Simulation summary

NiAs-type vanadium monotelluride was studied in r2SCANh, where its V/N equals 23.4 Å3/atom. In experiments on it, the volume is 20.61 Å³/atom (diffraction).

Within B3LYP, NaAlC₂N₄ (Pbcn, orthorhombic) (remark: without LO-TO splitting) is found to have a highest phonon wavenumber at q = 0 (without LO–TO splitting) of 2301 cm^-1.

Within G0W0 from r2SCAN, (C₂H₆)(CH₄)(HCl)₂(PCl₂F) (P1, triclinic) (gap: G0W0) is found to have a calculated smallest direct gap from G₀W₀, neglecting the electron–hole interaction of 8.50 eV.

(As2)(S6)2(As4O6)2 (R-3m) (gap: HSE06, wavelength: 589, thickness: 500) was studied in DFT (r2SCAN), where its calculated Kane parameter Ep for the transition across the lowest direct bandgap equals 0.01 eV.

Within DFT (r2SCAN), the AlCu₇(1 1 1) surface (Fm-3m, cubic) is found to have a surface energy γ of 1.54 J/m^2.

Within r2SCAN+rVV10, Hg3MoO4 (P2/c) is found to have a min. optical phonon freq. (Γ point) of 6 cm^-1 and a max. Gamma-point phonon frequency (incl. LO/TO splitting) of 894 cm^-1.

GeSiB₅ (Cm, monoclinic) was studied in G0W0 from r2SCAN, where its offset of the lowest direct bandgap above the fundamental bandgap in one-shot GW before excitonic corrections equals 0.61 eV.

Within Boltzmann equation in r2SCAN+U, with Pt's mass set to 47.9, TiPt₂O₆ (P4₂/mnm, tetragonal) (temperature: 300, mass of: Pt, mass: 47.9) is found to have a κC/(κP + κC) at T = 300 K (phonon BTE, r2SCAN+U, mass substitution on one element) of 1.62 %, a four-phonon scattering fraction for heat-carrying phonons at 300 K (BTE, r2SCAN+U, one element's mass changed) of 6.2 %, a κ-weighted median phonon MFP at 300 K with mass substitution on one element (Boltzmann transport, r2SCAN with Hubbard U) of 69.0 nm, a lattice thermal conductivity along the a axis at 300 K from the Boltzmann transport equation using r²SCAN+U, with the mass of one element altered of 28.92 W/m·K, a b-axis κL at 300 K (r2SCAN+U, phonon BTE, one element's mass altered) of 28.92 W/m·K and a r²SCAN+U Boltzmann transport lattice thermal conductivity κ_lat along c at 300 K with one element assigned a different mass of 37.56 W/m·K.

Zn11(CN2)10(OH)F (Imm2) was studied in r2SCAN+rVV10, where its V/N equals 12.8 Å3/atom.

Within DFT (r2SCAN), the Al₆Zn₈Cu₃Lu₂(10-11) surface (R-3m, rhombohedral) is found to have a surface energy γ of 1.22 J/m^2.

VTaCs₆Te₈ (Pmn2₁, orthorhombic) was studied in hybrid DFT (HSE06), where its calculated direct band gap equals 1.92 eV and its calculated band-gap energy (incl. SOC) equals 1.84 eV.

Nb₂Au₃Cu₃Se₈ (R3m, rhombohedral) (temperature: 600, bands: hse06, carriers: holes, doping: 19) was studied in derived from AMSET without the carriers' screening of phonons (r2SCAN's bands fitted to HSE06's, with spin-orbit coupling), and from the phonons' Boltzmann equation (r2SCAN), where its peak p-type ZT at 600 K with the lattice thermal conductivity scaled from 300 K equals 2.85.

Fe₃Sb (Pmmn, orthorhombic) was studied in DFT (r2SCAN), where its V/N equals 17.0 Å3/atom.

Li2MgCd4SiTe8 (I-4m2) was studied in r2SCAN+rVV10, where its density ρ equals 4.92 g/cm^3, its decomposition energy ΔEd (compound minus competing phases) equals 53 meV per atom and its E_coh equals 2.78 eV atom⁻¹.

Within DFT (r2SCAN), GaZnMg₂ (I4/mcm, tetragonal) is found to have a ΔEf of -0.10 eV atom⁻¹.

Within r2SCAN+rVV10, TmCaNaS₃ (C2/m, monoclinic) is found to have a density ρ of 4.15 g/cm^3 and a decomposition energy ΔEd (compound minus competing phases) of 6 meV per atom.

Within hybrid DFT (HSE06), yttrium heptatantalate (YTa₇O₁₉) (P-6c2, hexagonal) is found to have a calculated bandgap energy of 4.84 eV.

CaCoTi2O6 (P42/nmc) was studied in r2SCAN+U, where its ΔEf equals -2.97 eV atom⁻¹.

Within DFT (r2SCAN), AlAg₂BO₄ (I-4, tetragonal) is found to have an a-axis lattice thermal conductivity at 300 K (r2SCAN, phonon BTE) of 3.12 W/m·K, a lattice contribution to the thermal conductivity along b at 300 K (Boltzmann transport, r2SCAN meta-GGA) of 3.12 W/m·K, a c-axis lattice thermal conductivity at 300 K from the Boltzmann transport equation with r2SCAN of 2.63 W/m·K, a Λ at κ_cum/κL = 0.5 (r2SCAN phonon BTE, 300 K) of 8.7 nm, a κL (avg., isotopically pure, 300 K, r2SCAN-BTE) of 2.97 W/m·K and a four-phonon contribution to the total scattering rate of heat-carrying phonons at 300 K (BTE, r2SCAN) of 27.8 %.

Bi₂KRbO₆ (P4/mmm, tetragonal) was studied in DFT (r2SCAN), where its rigidity modulus equals 80 GPa and its Young's modulus equals 191 GPa.

Nb₄LaO₆ (P4/mmm, tetragonal) was studied in DFT (r2SCAN), where its V/N equals 12.7 Å3/atom.

Within r2SCAN+rVV10, ZnScSb (P4/nmm, tetragonal) is found to have a ΔEf of -0.50 eV atom⁻¹.

Within DFT (r2SCAN), the SnIn₃O₆(11-20) surface (R-3, rhombohedral) is found to have a surface energy γ of 0.58 J/m^2.

Within DFT-PBEsol, ScMgGaAl5 (P4/mmm) is found to have a ΔEf of -0.22 eV atom⁻¹.

ScTbSe₂ (C2/m, monoclinic) was studied in linear response in r2SCAN, where its total EPC strength equals 1.13.

CsSmHgTe3 (Cmcm) was studied in the free ion's multiplets, where its effective paramagnetic moment μ_eff of the isolated f-electron ion at 300 K equals 1.6 μB.

Within DFT (r2SCAN), Os₂Th (P6₃/mmc, hexagonal) is found to have a density ρ of 17.87 g/cm^3, a decomposition energy ΔEd (compound minus competing phases) of -50 meV per atom, an E_coh of 7.64 eV atom⁻¹ and a DOS(EF) of 0.68 per eV per atom.

AgHCl₂ (R3m, rhombohedral) was studied in r2SCAN+rVV10, where its ΔEf equals -0.59 eV atom⁻¹.

Within PBE0, ErCsO₂ (I-42d, tetragonal) is found to have a V/N of 23.3 Å3/atom.

Zn₄H₂SCl₄ (Cmc2₁, orthorhombic) was studied in hybrid DFT (HSE06), where its decomposition energy ΔEd (compound minus competing phases) equals 38 meV per atom.

Ir₃Rh₂AgSb₄Te₈ (P-3, trigonal) (gap: HSE06, wavelength: 365, period: 100, width: 30, height: 150) was studied in r2SCAN+rVV10, with independent particles, where its refractive index n of the film at 365 nm equals 3.50 and its extinction coefficient k of the film at 365 nm equals 2.79.

NaK₂SbSeS₃ (Cmc2₁, orthorhombic) was studied in r2SCAN+rVV10, where its static relative permittivity equals 7.6.